First-principles data

DFT (PBEsol) run on orthorhombic Bi2GeO5 in Cmc2_1 finished: volume = 14.4 Å³ per atom; vs observed: volume 14.46 Å³/atom (diffraction)
PBEsol+D3 run on rhombohedral I6Na2Te in R-3 finished: electron effective mass = 1.43 electron masses
hybrid DFT (HSE06) run on Sb6S4Se2Te3, sheet (remark: doubtful) finished: ionization energy = 5.23 eV
DFT (LDA) run on monoclinic CoCr3Te8 in C2/m, isolated sheet, 1 ML finished: magnetic moment = 0.61 μB per atom
PET-OMAD-S (machine-learned potential) run on tetragonal CaHfIr in P4/nmm, Nb_Hf center, site fraction 1/8 finished: substitution energy = 0.91 eV
DFT (r2SCAN) run on triclinic GaSr3Zn3 in P-1, Hg_Zn center (next to 2 Zn), site fraction 1/12 finished: density of states within about 0.4 eV of the Fermi level = 0.623 states/eV per atom
PET-OMat-S (machine-learned potential) run on rhombohedral ordered Sc2AgIn0.5Al0.5 in R-3m finished: bulk modulus = 75 GPa
r²SCAN+SOC run on tetragonal Ir2Mg2Si(100) surface in P4/mbm, 12.2 Å slab finished: work function = 4.04 eV
hybrid DFT (HSE06) run on orthorhombic In2Sn5(100) surface in Immm, 8.5 Å slab finished: work function = 4.01 eV
HSE12s run on cubic Al7Ni in Fm-3m, Zn_Al center (next to 12 Al), site fraction 1/28 finished: density of states within about 0.4 eV of the Fermi level = 0.369 states/eV per atom
DFT (r2SCAN) run on tetragonal platinum(II) sulfide, substitutional vanadium on the Pt site, site fraction 1/16 (remark: doubtful) finished: net spin moment of the cell = 3.001 μB
DFT (LDA) run on Cd2SnO4 in Pbam, neutral Cd interstitial, 28-atom cell, from the pure elements (remark: doubtful: it includes the strain energy of another functional's geometry) finished: formation energy = 3.57 eV
HISS run on SSe3SnTa, Bi_Se center (next to 1 Sn and 2 Ta) in a sheet, dopant: Bi, 16.7% finished: density of states within about 0.4 eV of the Fermi level = 0.207 states/eV per atom
hybrid DFT (HSE06) run on cubic AcHO in F-43m finished: computed smallest direct gap = 5.082 eV
DFT (r2SCAN) run on orthorhombic Sn2SrTe3(100) surface in Immm, 9.1 Å slab finished: ionization energy = 4.30 eV
hybrid DFT (HSE06) run on tetragonal Bi2IrSc4(101) surface in I4/mcm, 12.3 Å slab finished: computed band gap = 0.00 eV